DFT results

GFN1-xTB (tight binding) run on SiSn in Amm2 finished: V/N = 26 Å³/atom
DFT (PBEsol) run on Hf6NiSb2 in P-62m, -0.5% biaxial strain in the (0001) plane finished: V/N = 20 Å³/atom
r2SCAN meta-GGA run on HgPbTe2 in R-3m, No. 166 finished: V/N = 31 Å³/atom
MACE-MPA-0 (machine-learned potential) run on Ge3C in P3m1 finished: V/N = 17 Å³/atom
DFT (PBE) run on LuTaO4 in P-4m2 finished: V/N = 11 Å³/atom [observed: LuTaO4 (P2/c): volume = 11.92 Å³/atom (diffraction)]
DFT (PBE) run on AlB2-type YB2 finished: V/N = 12 Å³/atom [observed: volume = 12.12 Å³/atom (diffraction)]
PBEsol+D3 run on 2H-SiC in P63mc finished: V/N = 10 Å³/atom [observed: volume = 10.34 Å³/atom (diffraction)]
DFT (PBEsol) run on PdSe in P42/m, No. 84 finished: V/N = 19 Å³/atom [observed: PdSe (P42/mbc): volume = 19.50 Å³/atom (153 K, diffraction)]
DFT (PBE) run on Ti3Si3N8 in P-6 finished: V/N = 12 Å³/atom
MACE-MPA-0+D3(BJ) (machine-learned potential) run on ordered InTe0.25Se0.25S0.5 in P3m1, No. 156, -3% biaxial strain in the (0001) plane finished: V/N = 29 Å³/atom
DFT (PBEsol) run on VTaK2O6 in Amm2, No. 38 finished: V/N = 12 Å³/atom
r2SCAN meta-GGA run on Nb2Ti3N5 in Immm, No. 71, -1% biaxial strain in the (001) plane finished: V/N = 10 Å³/atom
DFT-LDA run on AlIn2As3 in I-4m2, No. 119 finished: V/N = 26 Å³/atom
PET-MAD-S 1.6 (machine-learned potential) run on pyrochlore Ta2Pb2O7 in Fd-3m, No. 227 finished: V/N = 14 Å³/atom
DFT (PBE) run on Nb2CrB2 in P4/mbm finished: V/N = 11 Å³/atom
DFT (PBE) run on MgZn2S2Se in P3m1 finished: V/N = 22 Å³/atom
DFT (PBE) run on ordered ZnS0.5Se0.5 in P3m1, No. 156 finished: V/N = 22 Å³/atom
PET-OMat-S (machine-learned potential) run on VFeO4 in Cmcm, No. 63 finished: V/N = 12 Å³/atom [observed: volume = 11.86 Å³/atom (diffraction)]
DFT-LDA run on CdI2-type FeBr2, +1% uniaxial strain along [11-20] finished: V/N = 23 Å³/atom [observed: unstrained FeBr2 (P-3m1): volume = 25.63 Å³/atom (293 K, diffraction)]
DFT-LDA run on SbInSeTe2 in R3m finished: V/N = 29 Å³/atom
DFT-LDA run on hcp Ta in P63/mmc finished: V/N = 18 Å³/atom [observed: Ta (P-421m): volume = 18.41 Å³/atom (diffraction)]
DFT (PBEsol) run on SnSi2 in Cm, No. 8, +1.2% uniaxial strain along [100] finished: V/N = 24 Å³/atom
DFT (PBEsol) run on MoLiSe2 in R-3m, No. 166 (remark: doubtful: it relaxed to a cell whose proportions differ from the given one's by over 8%) finished: V/N = 17 Å³/atom
DFT (PBEsol) run on Zn3SeTe2 in I-4m2, No. 119, I-4m2 order finished: V/N = 26 Å³/atom
DFT (PBEsol) run on A15 IrMo3, +0.75% biaxial strain in the (110) plane finished: V/N = 15 Å³/atom
DFT-LDA run on BAs in P63/mmc finished: V/N = 18 Å³/atom [observed: BAs (F-43m): volume = 13.63 Å³/atom (diffraction)]
PET-MAD-S 1.6 (machine-learned potential) run on WS3 in P4/nmm, No. 129 finished: V/N = 28 Å³/atom
DFT (PBEsol) run on ordered Hf0.25Ti0.75O2 in Cm, No. 8, -3.6% biaxial strain in the (001) plane finished: V/N = 12 Å³/atom
r2SCAN meta-GGA run on InCuSe2 in P3m1, No. 156 finished: V/N = 25 Å³/atom [observed: InCuSe2 (I-42d): volume = 24.30 Å³/atom (293 K, diffraction)]
DFT (PBE) run on marcasite FeS2 in Pnnm, No. 58, -1.6% uniaxial strain along [001] finished: V/N = 14 Å³/atom [observed: unstrained FeS2 (Pnnm): volume = 13.61 Å³/atom (diffraction)]
r2SCAN meta-GGA run on HfSiO4 in P-421m, No. 113 finished: V/N = 10 Å³/atom [observed: HfSiO4 (I41/amd): volume = 10.73 Å³/atom (diffraction)]
r2SCAN+rVV10 run on AlB5N4Sb2 in P3m1, No. 156 finished: V/N = 12 Å³/atom